HfSiO4 (I-4m2) by DFT-LDA (remark: without LO-TO splitting) -> highest Γ-point phonon frequency 822 cm-1; vs measured: HfSiO4 (I41/amd): highest zone-centre phonon = 1022 cm⁻¹ (powder, Raman spectroscopy)
InGaSb2 (P3m1), -1% biaxial strain in the (0001) plane by DFT-LDA (remark: without LO-TO splitting) -> highest Γ-point phonon frequency 214 cm-1
TiSi2C2Sn (Imm2) by MACE-MPA-0 (machine-learned potential) (remark: without LO-TO splitting) -> highest Γ-point phonon frequency 654 cm-1
Mg2ZnO3 (P-3m1), -0.5% biaxial strain in the (11-20) plane by GGA-PBEsol (remark: without LO-TO splitting) -> highest Γ-point phonon frequency 619 cm-1
L12 Pd3Sn (Pm-3m) by GGA-PBE (remark: without LO-TO splitting) -> highest Γ-point phonon frequency 190 cm-1
beta-HgS (F-43m) by PET-MAD-S 1.6 (machine-learned potential) (remark: without LO-TO splitting) -> highest Γ-point phonon frequency 147 cm-1; vs measured: HgS (F-43m): highest zone-centre phonon = 177 cm⁻¹ (film, optical spectra)
SrTiO3 (Amm2), +2% biaxial strain in the (010) plane, other dimensions held by GGA-PBE (remark: without LO-TO splitting) -> highest Γ-point phonon frequency 556 cm-1; vs measured: unstrained SrTiO3 (cubic perovskite, Pm-3m): highest zone-centre phonon = 546 cm⁻¹ (earlier experimental reports)
Pb2ZrTiO6 (P4/mmm) by SevenNet-l3i5 (machine-learned potential) (remark: without LO-TO splitting) -> highest Γ-point phonon frequency 764 cm-1
zincblende FeO (F-43m) by DFT-LDA (remark: not the ground state; without LO-TO splitting) -> highest Γ-point phonon frequency 353 cm-1; vs measured: FeO (rock salt, Fm-3m): highest zone-centre phonon = 320 cm⁻¹ (inelastic neutron scattering)
CdHgSSe (R3m), -0.5% uniaxial strain along [0001] by Stillinger-Weber (force field) (remark: without LO-TO splitting) -> highest Γ-point phonon frequency 345 cm-1
HfZrSe4 (I-4m2) by MACE-MPA-0 (machine-learned potential) (remark: without LO-TO splitting) -> highest Γ-point phonon frequency 147 cm-1
PbZrO3 (P4mm), +0.75% biaxial strain in the (001) plane by MACE-MPA-0 (machine-learned potential) (remark: without LO-TO splitting) -> highest Γ-point phonon frequency 546 cm-1
cubic Li3Bi (Fm-3m) by GGA-PBEsol (remark: without LO-TO splitting) -> highest Γ-point phonon frequency 323 cm-1
Sc2InAlN4 (P2/m) by SevenNet-l3i5 (machine-learned potential) (remark: without LO-TO splitting) -> highest Γ-point phonon frequency 676 cm-1
BiVO4 (Cmmm), on the lattice of BiNbO4 by GGA-PBE (remark: without LO-TO splitting) -> highest Γ-point phonon frequency 599 cm-1; vs measured: unstrained BiVO4 (monoclinic, C2/c): highest zone-centre phonon = 825 cm⁻¹ (powder, Raman spectroscopy)
1T-TaSe2 (P-3m1), -1.5% biaxial strain in the (0001) plane by DFT-LDA (remark: without LO-TO splitting) -> highest Γ-point phonon frequency 275 cm-1
TaN (P-6m2), on the lattice of WN by SevenNet-l3i5 (machine-learned potential) (remark: without LO-TO splitting) -> highest Γ-point phonon frequency 544 cm-1
ordered Sn0.25Si0.75O2 (C2) by rigid-ion Morse (force field) (remark: without LO-TO splitting) -> highest Γ-point phonon frequency 1057 cm-1
In2Ga2SSe3 (P3m1), -1% uniaxial strain along [11-20] by SevenNet-0+D3(BJ) (machine-learned potential) (remark: without LO-TO splitting) -> highest Γ-point phonon frequency 267 cm-1
SbNbO4 (P21/c), started as P21/c by r²SCAN (remark: without LO-TO splitting) -> highest Γ-point phonon frequency 893 cm-1
double perovskite Cs2AgInF6 (Fm-3m) by GGA-PBEsol (remark: without LO-TO splitting) -> highest Γ-point phonon frequency 472 cm-1
CsCu2Br3 (Cmcm) by GGA-PBE (remark: without LO-TO splitting) -> highest Γ-point phonon frequency 200 cm-1
Ta2NiS5 (Cmcm), +0.5% biaxial strain in the (010) plane by PET-OMAD-S+D3(BJ) (machine-learned potential) (remark: without LO-TO splitting) -> highest Γ-point phonon frequency 411 cm-1; vs measured: Ta2NiS5 (Cmcm): highest zone-centre phonon = 393 cm⁻¹ (the highest Raman-active mode, by Raman scattering, on a single crystal)
Na2MoO4 (Cmcm), on the lattice of Na2CrO4 by GGA-PBE (remark: without LO-TO splitting) -> highest Γ-point phonon frequency 912 cm-1; vs measured: unstrained Na2MoO4 (cubic spinel, Fd-3m): highest zone-centre phonon = 888 cm⁻¹ (powder, 300 K, Raman spectroscopy)
NaMgSb (P4/nmm) by PET-OMat-S (machine-learned potential) (remark: without LO-TO splitting) -> highest Γ-point phonon frequency 271 cm-1
Na2MgZnAs2 (P-4m2) by PET-MAD-S 1.6 (machine-learned potential) (remark: without LO-TO splitting) -> highest Γ-point phonon frequency 312 cm-1
ordered In1.5Ga0.5S3 (R3) by GGA-PBE (remark: without LO-TO splitting) -> highest Γ-point phonon frequency 324 cm-1
chalcopyrite CuGaSe2 (I-42d), +0.5% uniaxial strain along [110] by GGA-PBEsol (remark: without LO-TO splitting) -> highest Γ-point phonon frequency 243 cm-1; vs measured: unstrained CuGaSe2 (I-42d): highest zone-centre phonon = 257 cm⁻¹ (polarised infrared reflectivity)
Cd2ZnTe3 (I-4m2), -2% uniaxial strain along [001] by bond-order (force field) (remark: without LO-TO splitting) -> highest Γ-point phonon frequency 236 cm-1
YCuOS (Pmm2), +0.8% biaxial strain in the (001) plane by MACE-MPA-0 (machine-learned potential) (remark: without LO-TO splitting) -> highest Γ-point phonon frequency 394 cm-1
HfTa2C3 (Immm) by PET-OMAD-S (machine-learned potential) (remark: without LO-TO splitting) -> highest Γ-point phonon frequency 655 cm-1
Co2PtNi (Pmmm) by EAM (force field) (remark: without LO-TO splitting) -> highest Γ-point phonon frequency 289 cm-1